Calculations on Pd4FeSc5 [P4/mmm] with PBEsol yield a bulk modulus of 126 GPa.

Calculations on W3NbS3Se5 [P3m1] (under 1 GPa) with LDA yield a density of states within about 0.4 eV of the Fermi level of 0.230 states/eV per atom.

Calculations on ScAl2BN4 [P2/m] with HSE06 yield a mean distance from the Sc site to its 6 nearest neighbours of 2.148 Å.

Calculations on C5FeO5 [C2/c] (at 6 GPa) with r2SCAN+D3(BJ) (remark: doubtful) yield a shortest distance from O to its first shell of neighbours of 1.137 Å.

With HSE06, we obtain for Fe6Co2PtNi [P4mm] a net moment of 2.37 μB per atom.

With LDA, we obtain for Mg8Si3GeO16 [Pm] (remark: doubtful: it includes the strain energy of another functional's geometry) an energy of formation of -3.01 eV per atom.

With r²SCAN, we obtain for RuOs3Ta12 [I4/mmm] a volume of 16.9 Å³ per atom.

Calculations on CH4N2Te [Pnma] with r2SCAN+D3(BJ) (remark: doubtful) yield a hole mass (harmonic mean over directions) of 2.016 m_e.

With PBEsol, we obtain for NiWSb2 [P63/mmc] a density of states within about 0.2 eV of the Fermi level of 0.419 states/eV per atom, a shear modulus (Hill average) of 65.94 GPa, a Young's modulus (Hill average) of 171.8 GPa, an elastic constant C11 of 190.6 GPa, an elastic constant C12 of 102.2 GPa and an elastic constant C13 of 126.3 GPa.

Calculations on cyclohexasulfur (elemental sulfur) with r²SCAN (remark: doubtful) yield a hole mass (harmonic mean over directions) of 2.924 m_e.

Calculations on Cu2YO4 [I4_1/a] with SevenNet-0 (machine-learned potential) yield a lowest optical phonon at the zone centre (negative if imaginary) of 133.4 cm⁻¹.

With HSE06, we obtain for Ti3C2As [P6_3/mmc] (-3% biaxial strain parallel to (10-10)) a density of states within about 0.4 eV of the Fermi level of 0.292 states/eV per atom, an energy relative to the unstrained cell of 23.86 meV/atom and a mean in-plane stress, positive in tension of -12.27 GPa.

With SevenNet-l3i5 (machine-learned potential), we obtain for Co3Ni5Si4 [P3m1] a lowest optical phonon at the zone centre (negative if imaginary) of 75.29 cm⁻¹.

With r²SCAN, we obtain for GaNiSc2 [P4/mmm] (remark: doubtful: differences from other cells or methods may come from unequal k-meshes, smearings or other settings) an elastic constant C44 of 60.05 GPa.

With SCAN, we obtain for Ni4YB [P6/mmm] a theoretical band gap of 0.00 eV. In the lab, Ni4YB (P6/mmm) shows a band gap of 0 eV (a metal, no gap).

With MACE-MPA-0 (machine-learned potential), we obtain for V3B4 [Immm] (-1.5% uniaxial strain along [001]) an energy relative to the unstrained cell of 3.671 meV/atom and a uniaxial stress, positive in tension of -9.056 GPa.

With PBEsol, we obtain for Al6Pd [P4/mmm] a volume of 16.8 Å³ per atom.

Calculations on Nb2InO6 [C2/m] (at 16 GPa) with r²SCAN yield a volume of 11.8 Å³ per atom.

With SCAN, we obtain for H-type La2Si2O7 [P-1] a theoretical smallest direct gap of 5.515 eV.

Calculations on Pt3Fe [I4/mmm] with EAM (force field) yield a volume of 13.9 Å³ per atom. In experiments on Pt3Fe (Pm-3m), the volume is 14.42 Å³/atom (diffraction).

Calculations on In4IrSc5 [P4/mmm] (+0.5% biaxial strain parallel to (001)) with r²SCAN yield a reflectance at 589 nm of 51.34 %, a refractive index at 589 nm of 3.226, an extinction coefficient at 589 nm of 2.943, a refractive index at 193 nm of 0.831 and an extinction coefficient at 193 nm of 2.387.

Calculations on BiInCuAu3 [P3m1] with HSE06 yield a theoretical band gap of 0.00 eV.

Calculations on Ni2PtTiSi4 [Pm] with PET-OMat-S (machine-learned potential) yield a shear modulus (Hill average) of 52.10 GPa, a Young's modulus (Hill average) of 139.9 GPa, a Poisson's ratio (Hill average) of 0.343, a longitudinal speed of sound in a polycrystal of 5.540 km/s, a transverse speed of sound in a polycrystal of 2.712 km/s and an elastic Debye temperature of 377.6 K.

Calculations on WIr8 [I4/mmm] with HSE12s yield a theoretical band gap of 0.00 eV.

Calculations on AlInS3 [Pm-3m] with r²SCAN yield a lattice constant a of 4.650 Å, a density of 3.931 g/cm³ and a mean distance to the nearest neighbour of 2.517 Å.

Calculations on Co4AsP3Se4 [Cm] with HSE06 (remark: doubtful: it includes the strain energy of another functional's geometry) yield an energy of formation of -0.46 eV per atom.

Calculations on hexagonal-diamond germanium with HSE06 yield a theoretical band gap of 0.35 eV.

With r²SCAN, we obtain for HfCrRuAl [F-43m] (+2.4% biaxial strain in the (111) plane) a lattice constant a of 6.356 Å, a density of 9.284 g/cm³, a mean distance to the nearest neighbour of 2.678 Å, a shortest distance from Ru to its first shell of neighbours of 2.665 Å, a longest distance from Ru to its first shell of neighbours of 2.780 Å and a strain normal to the (111) plane of -1.139 %.

Calculations on InSiTe3 [P-31m] (+4.5% shear strain between [11-20] and [1-100]) with HSE03 yield a theoretical band gap of 0.71 eV.

Calculations on VCsN2 [Fd-3m] (+1% [110] uniaxial strain, lateral dimensions fixed) with PBEsol yield an energy relative to the unstrained cell of 0.894 meV/atom and a uniaxial stress, positive in tension of 1.783 GPa.

Calculations on HfSn3S3Se5 [P3m1] with r2SCAN+rVV10 yield a lattice constant a of 3.752 Å, a lattice constant c of 24.51 Å, a density of 5.700 g/cm³, a mean distance to the nearest neighbour of 2.638 Å, a shortest distance from S to its first shell of neighbours of 2.553 Å and a longest distance from S to its first shell of neighbours of 2.602 Å.

Calculations on Nb2Zr2Si3 [C2/m] with WC yield a theoretical band gap of 0.00 eV.